First-principles data

According to DFT-PBEsol, NbSiZr [Ima2, no. 46] has an energy of formation of -0.73 eV/atom.

According to DFT-PBEsol, lithium tetraiodoaluminate (LiAlI4) [I-4, no. 82] ((100) plane strained biaxially by -1.5%) has a theoretical smallest direct gap of 3.648 eV.

According to DFT-r2SCAN, brannerite-type copper metavanadate [C2/m, no. 12] has a largest spin moment on one atom of 0.680 μB. In the lab, CuV2O6 (triclinic, P-1) shows an ordered moment of 0.7 μB (for Cu, 0 K, powder neutron diffraction with NMR extrapolation).

At the DFT-r2SCAN level, H6LuRh [R-3m, no. 166] shows a volume of 7.9 Å³/atom.

At the DFT-r2SCAN level, Al3GaP2Sb2 [P-4m2, no. 115] (ε_[001] = +2%, uniaxial) shows a lowest optical phonon at the zone centre (negative if imaginary) of 58.38 cm⁻¹.

At the DFT-PBEsol level, C3TaTi2 [P-3m1, no. 164] shows a density of states within about 0.2 eV of the Fermi level of 0.257 states/eV per atom.

At the HISS+SOC level, Mg2La2Ag2Si3Ge [C2] shows a density of states within about 0.4 eV of the Fermi level of 0.310 states/eV per atom and an energy of mixing from MgLaAgSi2 and MgLaAgGe2 in the I-4m2 structure of 1.530 meV/atom.

According to rVV10, AuAlSSe [Pm] has an energy of formation of -0.42 eV/atom.

According to vdW-DF3-opt1, CsCaLaI6 [P312] (remark: doubtful: it relaxed to a cell whose proportions differ from the given one's by over 8%) has a hole mass (harmonic mean over directions) of 1.758 m_e.

According to BLYP, AlTaZn [P4/nmm, no. 129] has a density of states within about 0.2 eV of the Fermi level of 0.478 states/eV per atom.

According to HISS, MnPbSc [P63/mmc, no. 194] has a net moment of 1.59 μB/atom.

According to vdW-DF3-opt1, AuBa2P [R-3m, no. 166] has a theoretical smallest direct gap of 0.639 eV.

According to GAM, zirconium germanate (ZrGeO4) [Cmmm, no. 65] ((001) plane strained biaxially by -1.5%) has a volume of 11.3 Å³/atom. In experiments on unstrained ZrGeO4 (I41/a), the volume is 10.41 Å³/atom (diffraction).

At the PET-OMat-S (machine-learned potential) level, AsBr6Li2Na [R-3, no. 148] shows a volume of 28.2 Å³/atom.

According to DFT-HSE06, O3Sr2Zn [Pnma, no. 62] ((100) plane strained biaxially by -1%) has a theoretical band gap of 4.38 eV.

At the HSE03 level, marcasite-type nickel diantimonide shows a density of states within about 0.2 eV of the Fermi level of 0.368 states/eV per atom.

At the DD-RSH-CAM level, Br2Sr2Te [R-3m, no. 166] (ε_[0001] = +0.75%, uniaxial) shows a theoretical band gap of 4.81 eV.

At the r²SCAN-L level, delafossite AgInO2 [R-3m] (+1.6% biaxial strain in the (11-20) plane) shows a volume of 15.3 Å³/atom. As measured, unstrained AgInO2 (R-3m) has a volume of 14.63 Å³/atom (diffraction).

At the PBEsol+D3(BJ) level, Ag4Br5Na [I4/mmm, no. 139] shows a hole mass (harmonic mean over directions) of 0.678 m_e.

At the DFT (LDA) level, As3Ga3In2P2 [R3m, no. 160] shows an energy of formation of -0.26 eV/atom.

At the DD-r²SCANH+SOC level, YTiNO2 [I212121] shows a theoretical band gap of 2.67 eV.

According to r²SCAN+rVV10, BaIrTe [P-6m2, no. 187] (remark: doubtful: it includes the strain energy of another functional's geometry) has an energy of formation of -0.80 eV/atom.

According to DFT-PBEsol, GaInO7Zn4 [P63/mmc, no. 194] (remark: without LO-TO splitting) has a top optical phonon of 618 cm-1.

At the DFT-HSE06 level, CMoN2Nb2 [I4/mmm, no. 139] shows a theoretical band gap of 0.00 eV.

At the DFT-r2SCAN level, AlGa2N3 [C2221, no. 20] shows a lowest optical phonon at the zone centre (negative if imaginary) of 185.6 cm⁻¹, a mean lattice thermal conductivity at 300 K of 99.77 W/(m K) and a mean lattice thermal conductivity at 300 K with a single isotope of each element of 106.5 W/(m K).

According to HISS, c-Zr3N4 [I-43d] has a theoretical band gap of 2.05 eV. As measured, it has a band gap of 1.6 eV (cubic Th3P4 type, direct; spectroscopy combined with theory, soft X-ray spectroscopy).

According to B3LYP+SOC, barium aluminate (BaAl2O4) [P6322, no. 182] (uniaxial strain ∥ [1-100]: +1.5%, transverse dimensions constant) (remark: without LO-TO splitting) has a top optical phonon of 953 cm-1.

According to HISS, IrNiSn4 [P4/mmm, no. 123] (with the lattice vectors of CoNiSn4) has a theoretical band gap of 0.00 eV.

At the DFT (LDA) level, CdAt3 [C2] shows a volume of 42.0 Å³/atom.

At the DFT-r2SCAN level, Mo2Al [Fmmm] shows a density of states within about 0.2 eV of the Fermi level of 0.590 states/eV per atom, a mean Fermi velocity of 5.691 10⁵ m/s, a Drude plasma energy (mean over directions) of 6.082 eV and a resistivity times mean free path, ρλ (mean over directions) of 8.446 10⁻¹⁶ Ω m².

At the r²SCAN+SOC level, ZrCu2Ga [Fm-3m] shows a density of states within about 0.2 eV of the Fermi level of 0.281 states/eV per atom and a mean Fermi velocity of 7.934 10⁵ m/s.

At the DFT-PBEsol level, AlBa3In3Pt3Zn2 [Cm, no. 8] (remark: doubtful) shows an energy of mixing from BaPtZnIn and BaPtAlIn in the R3m structure of -4.946 meV/atom.